Computed values

Compound	Space group	Case	Method	Result	measured
CaSeSrTe	R3m	-	PET-MAD-S 1.6 (machine-learned potential)	ΔHf -2.16 eV atom⁻¹	-
Sr4SnTe5	R-3m	-	HSE06	conduction-band effective mass 0.27 m_0	-
Be2HgS4Zn	Cm	at the lattice parameters of Be2HgZnSe4	r²SCAN+SOC	calculated lowest direct band-gap energy E_dir 1.753 eV	-
K2PtSe2	Cmc2_1	-	SevenNet-0 (machine-learned potential)	Hill-averaged shear modulus GH 11.74 GPa; Hill-averaged Young's modulus 30.40 GPa; Poisson's ratio (Voigt–Reuss–Hill average) 0.295; polycrystalline longitudinal elastic wave velocity vl 2.846 km/s; aggregate shear-wave velocity VS 1.534 km/s; Debye temperature derived from elastic moduli 166.5 K	-
TiS2	P42/mnm	-	optB86b-vdW	volume per atom 19.4 Å^3/atom	TiS2 (C2/m): volume = 39.12 Å³/atom (diffraction)
RbCsCaH4	I4mm	-	PBEsol	lowest q = 0 optical phonon frequency ν_opt (minus sign if imaginary) 53.92 cm^-1; mean electronic dielectric constant ε∞ 3.269; orientationally averaged refractive index in the long-wavelength limit 1.808; birefringence n∥ − n⊥ relative to the optic axis -0.018	-
CuOTeY	P4/nmm	pressurized to 5 GPa	r²SCAN	lowest q = 0 optical phonon frequency ν_opt (minus sign if imaginary) 60.35 cm^-1	-
Ba6S5Te	C2/m	-	PET-OMAD-S (machine-learned potential)	lowest q = 0 optical phonon frequency ν_opt (minus sign if imaginary) 62.61 cm^-1	-